Computed values

crystal & symmetry & system & experiment & method & remark & mean atomic volume [Å³/atom] \\
\hline
MnFe4Co2 & Fmm2 & - & - & PBE & - & 11 \\
Ba2ScNbO6 & P4/mmm & -1% biaxial strain in the (001) plane & - & PBEsol & - & 14 \\
NaLaZr2O6 & Imm2 & - & - & SevenNet-0 (machine-learned potential) & - & 14 \\
CaZnGe2O6 & P4/mmm & - & CaZnGe2O6 (C2/c): volume = 12.01 Å³/atom (298 K, diffraction) & PBEsol & - & 10 \\
Co3PO4F3 & R3 & - & - & MACE-MPA-0 (machine-learned potential) & doubtful: it relaxed to a cell whose proportions differ from the given one's by over 8% & 16 \\
CdRh2O4 & Fd-3m & - & - & PBEsol & - & 12 \\
Ga6PAs5 & P3m1 & - & - & PBE & - & 23 \\
GaIn5N6 & P3m1 & - & - & GFN1-xTB (tight binding) & - & 17 \\
WSeTe & R3m & - & - & PBE+D3(BJ) & - & 22 \\
LiLaO2 & C2/m & - & - & PBEsol & - & 18 \\
VMnNiSn & F-43m & at 16 GPa & - & PBE & - & 13 \\
TaNb3As2P2 & Cm & +1% biaxial strain in the (001) plane & - & PBEsol & - & 17 \\
HfZr2TiSi4 & Pm & - & - & PET-OMat-S (machine-learned potential) & - & 17 \\
fluorite-type CoSi2 & Fm-3m & - & volume = 12.87 Å³/atom (diffraction) & PET-MAD-S 1.6 (machine-learned potential) & - & 12 \\
RuFeTe2Se2 & P2/m & +1.5% biaxial strain in the (100) plane & - & PBE & doubtful & 21 \\
CdHgH2F2 & Cmmm & - & - & rev-vdW-DF2 & - & 14 \\
Ge2Sb2Te5 & Cm & - & - & PBEsol & - & 30 \\
rutile NbO2 & P42/mnm & - & NbO2 (I41/a): volume = 11.69 Å³/atom (diffraction) & PBE & - & 12 \\
Co4NiSi10 & I4/m & -1.5% biaxial strain in the (001) plane & - & GFN1-xTB (tight binding) & - & 14 \\
GeSc2Sb2Te7 & P3m1 & - & - & rVV10 & - & 32 \\
GaB3N2P2 & P3m1 & - & - & LDA & - & 12 \\
MnCoAl2 & P4/mmm & - & - & PET-OMat-S (machine-learned potential) & - & 12 \\
AlNbO4 & P-4m2 & at 4 GPa & - & optB88-vdW & - & 10 \\
Hf2SnSiO8 & I-4m2 & -1% biaxial strain in the (100) plane & - & PBE & - & 12 \\
Ta2CN & P3m1 & -3% biaxial strain in the (0001) plane & - & r2SCAN+D3(BJ)-ATM & - & 13 \\
LaIr3 & R-3m & at 8 GPa & - & PBEsol & - & 18 \\
Sc2TaNbO8 & I-4 & - & - & PET-MAD-S 1.6 (machine-learned potential) & - & 11 \\
WO3 & Pbca & +2% uniaxial strain along [001] & unstrained WO3 (P21/c): volume = 13.24 Å³/atom (diffraction) & PBE & - & 14 \\
LiBeAs & P63/mmc & - & LiBeAs (P4/nmm): volume = 14.57 Å³/atom (diffraction) & r2SCAN+D3(BJ) & - & 15 \\
PbSi2Ge3 & I-4m2 & Imm2 order & - & MACE-MPA-0 (machine-learned potential) & - & 25 \\
RbCuTe & P4/nmm & - & - & PBE+D3 & - & 29 \\
HTaS3 & R3m & at 2 GPa & - & AM05 & - & 21 \\